First-principles data

- rhombohedral InAl₄N₂As₃ (#160), on the lattice of InGa4N2As3: LDA density of states within about 0.2 eV of the Fermi level 0.072 states/eV per atom
- rhombohedral AgAlS₂ (silver aluminum disulfide) (#166): r2SCAN density 4.218 g/cm³, mean distance to the nearest neighbour 2.369 Å, lattice constant a 3.525 Å, lattice constant c 21.83 Å, mean distance from the S site to its 4 nearest neighbours 2.393 Å [measured: AgAlS2 (chalcopyrite, I-42d): density = 3.94 g/cm³]
- tetragonal AuAlSe₂ (#122): TASK mean electron mass 0.15 electron masses
- trigonal CaAg₂S₂ (#164): SevenNet-l3i5 (machine-learned potential) volume 21.2 Å³ per atom
- tetragonal Ca₂LaLu (#99): r2SCAN (remark: doubtful) resistivity at 300 K 117.2 μΩ cm
- trigonal TiTa₅C₆ (#164): r2SCAN resistivity at 300 K 21.5 μΩ cm
- Ba2Tl2O5 (Ima2): PET-MAD-S 1.6 (machine-learned potential) volume 18.3 Å³ per atom [measured: Ba2Tl2O5 (Pnma): volume = 18.17 Å³/atom (diffraction)]
- monoclinic La₂GaCu₃O₆ (#12): MACE-MPA-0+D3(BJ) (machine-learned potential) highest zone-centre vibration of the computed cell 662.4 cm⁻¹
- orthorhombic KRbGeAs₂ (#46): HSE06 highest zone-centre vibration of the computed cell 277.6 cm⁻¹, energy of mixing from Rb2GeAs2 and K2GeAs2 in the Ibam structure 2.902 meV/atom
- tetragonal RuSi (ruthenium monosilicide) (#129): LDA density of states within about 0.2 eV of the Fermi level 0.537 states/eV per atom, mean Fermi velocity 3.412 10⁵ m/s
- tetragonal YCuGa₅ (#123): r²SCAN-L volume 18.0 Å³ per atom
- tetragonal MgLa₂SiO₆ (#87), -2.4% biaxial strain in the (001) plane: DD-r²SCANH+SOC computed smallest direct gap 5.689 eV